Simulation summary

In2Ga5AlN8 [No. 8], (100) biaxial strain, ε = +3% by GFN1-xTB (tight binding) => elastic strain energy 13.58 meV atom⁻¹, mean in-plane stress σ∥ (positive = tensile) 5.020 GPa
WSSe [No. 160] by PBE+D3(BJ) => calculated band gap 0.8 eV [experimental value: WSSe (R3m): optical gap = 1.84 eV (film, 1 layer, photoluminescence band centre)]